Ni (Im-3m); SevenNet-0 (machine-learned potential); atomic volume 10.9 Å³/atom; vs measured: Ni (Fm-3m): volume 10.94 Å³/atom (diffraction)
NiZnSn2 (P-3m1), at 2.5 GPa; PET-OMat-S (machine-learned potential); atomic volume 19.1 Å³/atom
CoRu (P-3m1); PBE; atomic volume 12.5 Å³/atom
Zn4MgSe2Te3 (I-4m2); PBEsol; atomic volume 26.4 Å³/atom
CuLiAgS2 (I-4m2), P = 8 GPa; PET-OMat-S (machine-learned potential); atomic volume 14.8 Å³/atom
VWSe2Te2 (P-6m2); rev-vdW-DF2; atomic volume 22.5 Å³/atom
Cu2CaSi2 (I4/mmm); PBE; atomic volume 16.6 Å³/atom; vs measured: volume 16.32 Å³/atom (diffraction)
Zr2CaBaO6 (Fm-3m); r2SCAN; atomic volume 14.4 Å³/atom